{"formula": "hexagonal Pd2Ge", "sg": "P-62m", "xc": "SevenNet-l3i5 (machine-learned potential)", "mean atomic volume [Å^3/atom]": 15.5}
{"formula": "rhombohedral LuLaMgSiO6", "sg": "R3", "xc": "PBEsol", "remark": "without LO-TO splitting", "highest Γ-point phonon frequency [cm-1]": 746}
{"formula": "orthorhombic Al3CuRu2", "sg": "Amm2", "xc": "LDA", "calculated energy gap [eV]": 0.00}
{"formula": "BaCuGa", "sg": "P4/nmm", "xc": "r2SCAN", "remark": "doubtful: it relaxed to a cell whose proportions differ from the given one's by over 8%", "N(E) within ~0.2 eV of EF [states/eV per atom]": 0.804, "Drude ħω_p (rms average over x, y and z) [eV]": 3.781, "ωp (basal plane) [eV]": 4.197, "Drude plasma frequency for light polarized along c [eV]": 2.770, "product of resistivity and electron mean free path, averaged over directions [10⁻¹⁶ Ω m²]": 15.79, "product of resistivity and electron mean free path in the ab plane [10⁻¹⁶ Ω m²]": 13.54}
{"formula": "delta′-niobium mononitride", "sg": "P63/mmc", "case": "biaxially strained by -0.5% in the (11-20) plane", "xc": "PBEsol+DMFT", "calculated energy gap [eV]": 0.00, "observed": "unstrained NbN (δ, cubic, Fm-3m): band gap = 0 eV (a metal, no gap)"}
{"formula": "hexagonal Ga2CuAgO4", "sg": "P-6m2", "xc": "PBEsol", "lowest zone-centre optic mode frequency (negative when imaginary) [cm-1]": 46.86}
{"formula": "monoclinic GaInSTe", "sg": "Pm", "case": "+2% biaxial strain in (001), no Poisson relaxation", "xc": "HSE06", "calculated energy gap [eV]": 1.57}
{"formula": "hexagonal calcia", "sg": "P63/mmc", "xc": "LDA", "mean atomic volume [Å^3/atom]": 15.5, "observed": "CaO (Fm-3m): volume = 13.91 Å³/atom (diffraction)"}
{"formula": "trigonal Sn6SiC", "sg": "P3m1", "case": "biaxially strained by +1.5% in the (0001) plane", "xc": "PBEsol", "mean atomic volume [Å^3/atom]": 28.4}
{"formula": "SnPbGe2", "sg": "Pmc21", "xc": "PBEsol+SOC", "N(E) within ~0.2 eV of EF [states/eV per atom]": 0.102}
{"formula": "orthorhombic Mo6B3C", "sg": "Amm2", "case": "biaxially strained by -1.5% in the (001) plane", "xc": "HSE06", "N(E) within ~0.2 eV of EF [states/eV per atom]": 0.381, "elastic strain energy [meV per atom]": 6.658, "average in-plane normal stress (+ tensile, − compressive) [GPa]": -6.082}
{"formula": "orthorhombic Cd5SSe3Te", "sg": "Imm2", "xc": "PBEsol", "calculated energy gap [eV]": 0.40}
{"formula": "Cs2TlCl3", "sg": "Immm", "xc": "HSE06", "mean atomic volume [Å^3/atom]": 40.4}
{"formula": "rhombohedral PdZnLa2O6", "sg": "R-3", "xc": "PET-OMat-S (machine-learned potential)", "remark": "without LO-TO splitting", "highest Γ-point phonon frequency [cm-1]": 590}
{"formula": "antiperovskite PbSr3O", "sg": "Pm-3m", "xc": "r2SCAN", "mean atomic volume [Å^3/atom]": 27.6, "observed": "volume = 27.32 Å³/atom (diffraction)"}
{"formula": "YSbOS2", "sg": "P4/nmm", "xc": "MACE-MPA-0+D3(BJ) (machine-learned potential)", "mean atomic volume [Å^3/atom]": 20.2}